Simulation summary

We ran r²SCAN on RuCu3Al2 (Cmmm, orthorhombic) and found that its DOS near EF (about ±0.2 eV) is 0.283 states/eV per atom. We ran optB88-vdW on Sc2N (P-3m1, trigonal) and found that its DOS near EF (about ±0.2 eV) is 0.991 states/eV per atom and its mean carrier speed at the Fermi energy is 2.317 10⁵ m/s. We ran GGA-PBEsol on B-type yttrium sesquioxide (+3.38% shear deformation between [100] and [010]) and found that its εs is 21.9. Measurements on unstrained Y2O3 (cubic, Ia-3) find a static permittivity of 15. When V2CrCo6Al3 (Immm) is calculated with PET-OMat-S (machine-learned potential), the cell volume per atom is 11.8 Å³ per atom. We ran r²SCAN on ordered Ta0.5Nb0.5P (Pmm2, orthorhombic) (under biaxial strain of +1.5% in the (010) plane, other dimensions fixed) and found that its mean nearest-neighbour (NN) spacing is 2.557 Å, its shortest Ta–X distance (X in the first shell) is 2.548 Å and its longest Ta–X distance (X = first-shell neighbor) is 2.563 Å. When Hf2Pd3Ag (P4mm, tetragonal) is calculated with HSEsol, the DOS near EF (about ±0.4 eV) is 0.305 states/eV per atom. When rock-salt indium mononitride is calculated with r²SCAN, the unit-cell edge length a is 4.655 Å, the density is 8.482 g/cm³, the mean nearest-neighbour (NN) spacing is 2.328 Å and the average distance d_avg from N to the 6 nearest atoms is 2.328 Å. In experiments on InN (wurtzite, P63mc), the density is 6810 kg/m³, or 6.81 g/cm³ (300 K). When CaGaGeH (P3m1) is calculated with GGA-PBEsol, the cell volume per atom is 16.9 Å³ per atom. Measurements on it find a volume of 17.90 Å³/atom (diffraction). We ran r²SCAN on CsRbAsBr5 (Imm2, orthorhombic) and found that its cell volume per atom is 38.7 Å³ per atom. We ran PET-OMat-S (machine-learned potential) on MoIr3 (P63/mmc) (+0.75% biaxial strain in the (0001) plane) and found that its minimum optical phonon frequency ω_min at the Γ point (imaginary modes negative) is 82.78 cm^-1. We ran HSE06+D3 on Br2ICl (C2/m, monoclinic) (biaxially strained by +1.5% in the (001) plane) and found that its cell volume per atom is 37.6 Å³ per atom. We ran r²SCAN on 1T-nickel ditelluride (P-3m1, trigonal) and found that its electron-phonon resistivity at 300 K is 25.6 μΩ cm.